{"formula": "3C-SiC", "sg": "F-43m, #216", "case": "(1 1 0) slab, H-capped slab of thickness 7.7 Å", "xc": "PBE+D3", "EA [eV]": 3.0}
{"formula": "KAlF4", "sg": "I-4m2, #119", "case": "(1 0 0) slab, 18.3 Å slab", "xc": "HSE06@PBE", "EA [eV]": 2.5}
{"formula": "Sb4Se3S3", "sg": "Pmn21, #31", "case": "2D sheet, 1 ML", "xc": "r²SCAN+D3(BJ)", "remark": "doubtful", "EA [eV]": 4.3}
{"formula": "zinc-blende HgSe", "sg": "F-43m, #216", "case": "(1 1 0) slab, 15.5 Å slab", "xc": "hybrid DFT (HSE06)", "EA [eV]": 5.1}
{"formula": "CdHgS2", "sg": "P3m1, #156", "case": "(11-20) slab, 6.3 Å slab", "xc": "DFT (LDA)", "EA [eV]": 4.4}
{"formula": "Hf2TiS3Se3", "sg": "Cm, #8", "case": "2D sheet, 1 ML", "xc": "HSEsol", "EA [eV]": 5.2}
{"formula": "In2GaAl2Sb5", "sg": "R3m, #160", "case": "(11-20) slab, 4.5 Å slab", "xc": "DFT (PBE)", "EA [eV]": 3.8}
{"formula": "ScInN2", "sg": "I41/amd, #141", "case": "(0 0 1) slab, 6.8 Å slab", "xc": "DFT (PBEsol)", "EA [eV]": 3.7}
{"formula": "α-GeSe", "sg": "Pnma", "case": "sheet, 3 layers", "xc": "DFT (LDA)", "EA [eV]": 3.9, "experiment": "GeSe (Pnma): electron affinity 4.27 eV (ionisation energy less the band gap)"}
{"formula": "Sn2GeSi", "sg": "R3m, #160", "case": "(11-20) slab, H-capped slab of thickness 4.3 Å", "xc": "r²SCAN+D3(BJ)", "EA [eV]": 3.0}
{"formula": "NaH", "sg": "Fm-3m, #225", "case": "(1 1 0) slab, 10.2 Å slab", "xc": "DFT (r2SCAN)", "EA [eV]": 0.9}
{"formula": "GaAlN2", "sg": "P3m1", "case": "(11-20) surface, 7.9 Å film", "xc": "DFT (PBE)", "EA [eV]": 3.5}
{"formula": "HfSSe", "case": "2D sheet", "xc": "DFT (PBE)", "EA [eV]": 5.0}
{"formula": "α-cristobalite SiO2", "sg": "P41212, #92", "case": "(0 0 1) slab, 5.3 Å slab", "xc": "PW91", "EA [eV]": 4.8, "experiment": "SiO2 (amorphous): electron affinity 0.9 eV (298 K)"}
{"formula": "CaF2", "case": "(010) film, about 7 Å thick, with Br for the outermost F", "xc": "PBEsol+D3(BJ)", "EA [eV]": 2.4}
{"formula": "In3GaSe4", "sg": "Pm, #6", "case": "2D sheet, 2 layers thick", "xc": "r²SCAN+D3(BJ)", "remark": "doubtful", "EA [eV]": 4.6}